Simulation summary

Task: estimate the MS-PBEl result for Al$_6$Co [R-3m, #166] (spin-restricted).
Answer: density of states within about 0.4 eV of the Fermi level 0.488 states/eV per atom

Task: estimate the PBEsol result for Mg$_2$Mn$_2$S$_3$Te [R3m, #160] (lattice parameters set to Mg$_2$Hg$_2$S$_3$Te values).
Answer: net magnetic moment 1.2 μB/atom

Q: What does PBEsol give for Al$_7$Cu$_2$Pt$_5$ [Cmmm, #65] (-0.8% (001) biaxial strain)?
A: The volume is 14 Å³/atom.

Task: estimate the PBEsol result for Co$_2$GaMn [P4/mmm, #123] (starting from P4/mmm structure 1).
Answer: elastic constant C12 180.3 GPa, elastic constant C13 174.8 GPa, elastic constant C33 284.2 GPa, elastic constant C44 136.4 GPa, largest spin moment on one atom 2.620 μB and Poisson's ratio (Hill average) 0.304
Experimentally, Co2GaMn (L21, Fm-3m) has an ordered moment of 3 μB (for Mn).

Q: What does r2SCAN+rVV10 give for Se$_8$Te$_2$Zr$_5$ [P3m1, #156]?
A: The calculated band gap is 0.0 eV.

Task: estimate the r2SCAN result for zirconium ditelluride [R-3m, #166] (remark: doubtful: it includes the strain energy of another functional's geometry).
Answer: formation energy -1.1 eV/atom
Experimentally, ZrTe2 (P-3m1) has a formation enthalpy of -294.1 kJ/mol (powder, 298.15 K, fluorine combustion calorimetry).

Task: estimate the HSE06 result for ScCu2Co [P4/mmm] (on the lattice of ScIr2Co).
Answer: density of states within about 0.2 eV of the Fermi level 0.490 states/eV per atom, spin polarisation near the Fermi level -13.00 % and largest spin moment on one atom 2.027 μB

Task: estimate the r2SCAN result for Ti6NbAl5 [P2/m] (at 16 GPa).
Answer: density of states within about 0.4 eV of the Fermi level 0.687 states/eV per atom

Task: estimate the r2SCAN+rVV10 result for δ-NbNi$_3$.
Answer: volume 12 Å³/atom
Measurements on it find a volume of 12.44 Å³/atom (diffraction).

Q: What does r2SCAN give for HKNaP [P3m1, #156] (+3% uniaxial deformation along [11-20])?
A: The volume is 23 Å³/atom.

Q: What does HSE06 give for CoIr [Pm-3m, #221] (lattice parameters set to IrAl values)?
A: The density of states within about 0.2 eV of the Fermi level is 0.302 states/eV per atom, the spin polarisation near the Fermi level is -64.13 %, the shear modulus (Hill average) is 119.1 GPa, the Young's modulus (Hill average) is 309.8 GPa, the elastic constant C11 is 342.6 GPa and the elastic constant C12 is 217.7 GPa.

Q: What does PBEsol give for Co2WGe3 [P-4m2] (on the lattice of Co2WSi3)?
A: The elastic constant C33 is 416.9 GPa, the elastic constant C44 is 61.39 GPa, the Poisson's ratio (Hill average) is 0.354, the longitudinal speed of sound in a polycrystal is 5.936 km/s, the transverse speed of sound in a polycrystal is 2.818 km/s and the elastic Debye temperature is 398.1 K.

Q: What does GW (G0W0 from r2SCAN) give for HfSSe [P63mc] (+0.75% uniaxial strain along [1-100])?
A: The calculated band gap is 1.7 eV.

Q: What does r2SCAN give for CsTlIn2ICl3 [Cm] (remark: doubtful)?
A: The hole mass (harmonic mean over directions) is 1.212 m_e.

Task: estimate the rVV10 result for Fe$_4$IrTi [F-43m, #216].
Answer: elastic constant C44 119.8 GPa, largest spin moment on one atom 1.838 μB, magnetocrystalline anisotropy (positive for an easy axis) 0.000 meV/atom, magnetocrystalline anisotropy per volume (positive for an easy axis) 0.000 MJ/m³, orbital moment of the most magnetic element 0.093 μB and Poisson's ratio (Hill average) 0.283

Task: estimate the LDA result for CoCrF6 [R-3].
Answer: calculated band gap 0.0 eV